DFT results

Calculations on CuSbTe2 (Amm2) with PET-MAD-S 1.6 (machine-learned potential) yield an E$_{f}$ of 0.0 eV per atom. Calculations on Co$_{2}$Pt$_{2}$Cu$_{3}$ (I4mm, no. 107) with r2SCAN+rVV10 yield a density of states within about 0.2 eV of the Fermi energy of 0.535 states/eV per atom, a spin polarisation near the Fermi level of -42.72 % and a largest atomic spin magnetic moment of 2.181 μ_B. With HSE06+D3(BJ), we obtain for CS$_{2}$ (P4$_{2}$/mnm, no. 136) (1.5 GPa) a calculated E$_{gap}$ of 3.3 eV. With HSE, we obtain for Cu2CdSnSeTe3 (Cm) (-1% uniaxial strain along [100]) a calculated E$_{gap}$ of 0.6 eV. With r²SCAN, we obtain for K$_{2}$AgCoCl$_{6}$ (P$\bar{3}$m1, no. 164) (remark: without LO-TO splitting) a highest-frequency Γ mode without LO–TO splitting of 327 1/cm. Calculations on HfZr$_{2}$S$_{2}$Te$_{4}$ (Cm, no. 8) (+2.4% (001) biaxial strain) with rev-vdW-DF2 yield a density of states within about 0.2 eV of the Fermi energy of 0.210 states/eV per atom, an E$_{strained}$ − E$_{unstrained}$ of 8.490 meV atom⁻¹ and an average in-plane stress (tensile positive) of 2.066 GPa. Calculations on InGa$_{3}$Al$_{4}$N$_{2}$As$_{6}$ (Cm, no. 8) with GGA-PBEsol (remark: doubtful: the gap is so narrow that the bands may be crossed or inverted) yield a calculated E$_{gap}$ of 0.1 eV. With r²SCAN, we obtain for La$_{4}$RuNi$_{3}$ (Pmm2, no. 25) (remark: doubtful: it relaxed to a cell whose proportions differ from the given one's by over 8%) a density of states within about 0.2 eV of the Fermi energy of 0.692 states/eV per atom, a polycrystalline shear modulus in the Voigt-Reuss-Hill approximation of 12.42 GPa, a VRH Young's modulus of 34.71 GPa, a Poisson's ratio (Hill) of 0.397, a longitudinal sound velocity v$_{l}$ (polycrystalline) of 3.106 km s⁻¹ and a transverse elastic wave velocity in the polycrystal of 1.282 km s⁻¹. With DFT-LDA, we obtain for Sr$_{2}$MgAl$_{3}$ (Cm, no. 8) a mean atomic volume of 25 Å3/atom. Measurements on Sr2MgAl3 (P63/mmc) find a volume of 29.69 Å³/atom (293 K, diffraction). With PET-OMAD-S+D3(BJ) (machine-learned potential), we obtain for C3H9IPb (P21/m) (remark: without LO-TO splitting) a highest-frequency Γ mode without LO–TO splitting of 3102 1/cm. With SCAN, we obtain for V$_{2}$AlC MAX phase a density of states within about 0.2 eV of the Fermi energy of 0.540 states/eV per atom. With EAM (force field), we obtain for Co4Pd4Ni (I4/mmm) a mean atomic volume of 13 Å3/atom. With r²SCAN, we obtain for Sr$_{3}$PtIn$_{3}$Sn$_{2}$ (P$\bar{6}$2m, no. 189) (-0.5% [0001] uniaxial strain) a mean atomic volume of 28 Å3/atom. With WC, we obtain for Ga$_{2}$GeO$_{5}$ (Cmcm, no. 63) (remark: doubtful: it includes the strain energy of another functional's geometry) an E$_{f}$ of -1.8 eV per atom. With MS2, we obtain for Zr$_{4}$FeCo (I422, no. 97) a mean atomic volume of 18 Å3/atom. With SevenNet-l3i5 (machine-learned potential), we obtain for Ag3Cu2NiIn2 (R3m) an E$_{f}$ of 0.0 eV per atom. Calculations on HgCdSTe (R3m) (-2% biaxial strain in the (0001) plane) with Stillinger-Weber (force field) yield a mean atomic volume of 28 Å3/atom. Calculations on FeIr$_{3}$ (Pm$\bar{3}$m, no. 221) (+0.75% (111) biaxial strain) with GGA-PBEsol yield a density of states within about 0.4 eV of the Fermi energy of 1.113 states/eV per atom, a largest atomic spin magnetic moment of 2.325 μ_B, an E$_{strained}$ − E$_{unstrained}$ of 3.217 meV atom⁻¹ and an average in-plane stress (tensile positive) of 5.098 GPa. With r²SCAN, we obtain for CdCrSi$_{4}$O$_{10}$ (P4/ncc, no. 130) an E$_{f}$ of -2.7 eV per atom. With BEEF-vdW, we obtain for Zr$_{3}$TiNb$_{2}$Ge$_{4}$ (Amm2, no. 38) (strained +4.5% in shear between [001] and [010]) a density of states within about 0.2 eV of the Fermi energy of 0.495 states/eV per atom. Calculations on MgAt2 (I-42d) with r²SCAN yield a calculated E$_{g}$^dir of 3.139 eV. Calculations on Mn$_{3}$Fe$_{9}$NiPt$_{2}$ (Cm, no. 8) with MACE-MPA-0 (machine-learned potential) yield a wavenumber of the lowest-lying optical phonon at the Brillouin zone centre (negative if imaginary) of 55.14 1/cm. With HSE, we obtain for Rb$_{2}$KAs (P6$_{3}$/mmc, no. 194) (-0.5% (0001) biaxial strain) a lattice constant a of 5.877 Å, a c-axis lattice parameter of 10.92 Å, a mass density of 2.897 g cm⁻³, an average nearest-neighbour interatomic distance of 3.512 Å, a shortest Rb–neighbor distance in the first coordination shell of 3.632 Å and a distance from Rb to its farthest first-shell neighbor of 3.854 Å. Calculations on CrTi$_{5}$HfN$_{7}$ (R3m, no. 160) with HSE yield a total magnetic moment per atom of 0.1 μB per atom.